Computed values

HSE predicts that SbIr₇ [Fm3̄m] has a formation energy per atom of -0.01 eV/atom. HSE06+D3 gives C6H10O6 [C2] (at 2 GPa) a me* of 6.68 m_0. PET-OMAD-S (machine-learned potential) gives Ta₅Pb₂C₃ (tantalum lead carbide) [R3̄m] a formation energy per atom of -0.35 eV/atom. evGW@r2SCAN gives SnZnSe₂ (tin zinc selenide) [P3m1] (at 4 GPa) a computed electronic band gap of 0.47 eV. GGA-PBEsol predicts that intermetallic Pt₂CuAl₄ [C2/m] has a min. optical phonon freq. at Γ (imag. as negative) of 63.21 cm^-1. GGA-PBEsol gives Co₂LaSiN [Cmcm] (on the lattice of LaMn2SiN) a net spin moment of 0.16 μ_B/atom. Measurements on SiO2 (amorphous) find a band gap of 8.9 eV (approximate). HSE gives silica [P6₃22] a computed electronic band gap of 7.32 eV. DFT-LDA gives In₃VO₇ (indium vanadium oxide) [R3m] (-1% biaxial strain in the (0001) plane) a computed electronic band gap of 2.43 eV. LAK predicts that intermetallic Rh₇Pt [Fmm2] has a D(E) averaged from about 0.2 eV below to about 0.2 eV above EF of 1.680 states/eV per atom. PET-MAD-S 1.6 (machine-learned potential) predicts that LiRbSiF₆ [P312] (remark: without LO-TO splitting) has an ω_max(Γ) of 748 cm^-1. WC predicts that Pb₄HgS₅ (lead mercury sulfide) [I4] has a me* of 0.22 m_0. WC gives SnZn3Se3Te [R3m] a D(E) averaged from about 0.2 eV below to about 0.2 eV above EF of 0.170 states/eV per atom. GGA-PBEsol predicts that InAl₂P₃ (indium aluminum phosphide) [C2/m] (at 1.5 GPa) (remark: doubtful) has a directionally averaged hole effective mass (harmonic mean) of 0.336 m_0. MS-PBEl predicts that RbK₂AsF₆ [Fm3̄m] has a formation energy per atom of -2.37 eV/atom. SCAN gives Al4InGaP4As2 [Cm] (+4.5% uniaxial strain along [001]) a directionally averaged hole effective mass (harmonic mean) of 0.252 m_0. Measurements on BiNbO4 (phase not stated) find a band gap of 2.6 eV. GGA-PBEsol predicts that bismuth niobate [P2/c] has a computed electronic band gap of 2.22 eV. HSE12 gives SrZn₅Se₆ (strontium zinc selenide) [C2/m] a computed direct gap Eg,dir of 2.343 eV. HSE06+D3(BJ) gives C₁₆H₆Cl₂N₄ [P2₁/c] (at 1.5 GPa) a computed direct gap Eg,dir of 2.284 eV and a directionally averaged hole effective mass (harmonic mean) of 2.714 m_0. PBEsol+SOC predicts that intermetallic YAg [Cmcm] has a D(E) averaged from about 0.2 eV below to about 0.2 eV above EF of 0.905 states/eV per atom and an average Fermi velocity of 3.074 10⁵ m/s. r²SCAN predicts that intermetallic MnFePtNi [P4mm] (remark: not the ground state) has a D(E) averaged from about 0.2 eV below to about 0.2 eV above EF of 0.823 states/eV per atom, an average Fermi velocity of 2.977 10⁵ m/s, a spin polarisation of the electronic states near the Fermi level of -64.24 % and a highest spin magnetic moment among all atomic sites of 3.984 μB. LAK predicts that GaInCdGeN₄ [I4̄] (-3% uniaxial strain along [100]) has a computed electronic band gap of 1.39 eV. DFT-LDA gives WTa₂SiC₄ [P3m1] a D(E) averaged from about 0.2 eV below to about 0.2 eV above EF of 0.493 states/eV per atom. Experimentally, unstrained PbO2 (P42/mnm) has a volume of 13.87 Å³/atom (diffraction). MACE-MPA-0 (machine-learned potential) gives pyrite-type lead dioxide [Pa3̄] (+1.5% uniaxial strain along [001]) a cell volume per atom of 13.7 Å³/atom. r²SCAN predicts that ZnHfO3 [R3c] has a me* of 0.41 m_0. r²SCAN predicts that KV2S2O [P4/mmm] (+1.6% biaxial strain in the (001) plane, other dimensions held) has a net spin moment of 0.00 μ_B/atom. GGA-PBEsol gives SnCs₂Cl₅Br [I4mm] (remark: doubtful) a directionally averaged hole effective mass (harmonic mean) of 1.291 m_0. PET-OMat-S (machine-learned potential) predicts that SbNiO₃ [Pnma] (remark: not the ground state) has a cell volume per atom of 11.5 Å³/atom. HSEsol gives AlBaTe₂F [P4/mmm] (on the lattice of BaScTe2F) a computed electronic band gap of 0.00 eV. HSE12 predicts that Sc₃CP [Cmcm] has a computed electronic band gap of 0.00 eV. HSE gives Sb₂AuTe₄ [P3m1] a computed electronic band gap of 0.00 eV. HSE gives intermetallic NiAgSn₆ [R3̄] a D(E) averaged from about 0.2 eV below to about 0.2 eV above EF of 0.323 states/eV per atom. MACE-MPA-0 (machine-learned potential) predicts that Zr₂SiC [P6₃/mmc] has a cell volume per atom of 16.2 Å³/atom.